Computed values

In the lab, Mn3SnC (cubic antiperovskite, Pm-3m) shows an ordered moment of 2.4 μB (powder, for Mn, neutron diffraction). In the lab, Mn3SnC (perovskite, Pm-3m) shows a saturation moment per atom of 0.42 μB (ferromagnetic, per Mn atom). Within PBE, Mn$_3$SnC [R$\bar{3}$m, rhombohedral] is found to have a maximum atomic magnetic moment μ$_{max}$ of 1.54 Bohr magnetons, a μ$_{0M}$ of 0.00 T, an absolute spin polarisation at the Fermi level of 0.0 % and an energy of the lowest non-ferromagnetic order relative to the ferromagnetic state of -28 meV per magnetic atom. Within r2SCAN+U, Cs$_2$FeO(PO$_4$) [P2$_1$/m, monoclinic] is found to have a maximum atomic magnetic moment μ$_{max}$ of 3.71 Bohr magnetons, a μ$_{0M}$ of 0.00 T and an energy of the lowest non-ferromagnetic order relative to the ferromagnetic state of -214 meV per magnetic atom. Fe3V2WO12 [Cc] was studied in r2SCAN+U, where its maximum atomic magnetic moment μ$_{max}$ equals 3.92 Bohr magnetons, its μ$_{0M}$ equals 0.00 T and its energy of the lowest non-ferromagnetic order relative to the ferromagnetic state equals -87 meV per magnetic atom. NaFeTc2O6 [R3] was studied in r2SCAN+U, where its maximum atomic magnetic moment μ$_{max}$ equals 3.89 Bohr magnetons and its μ$_{0M}$ equals 0.53 T.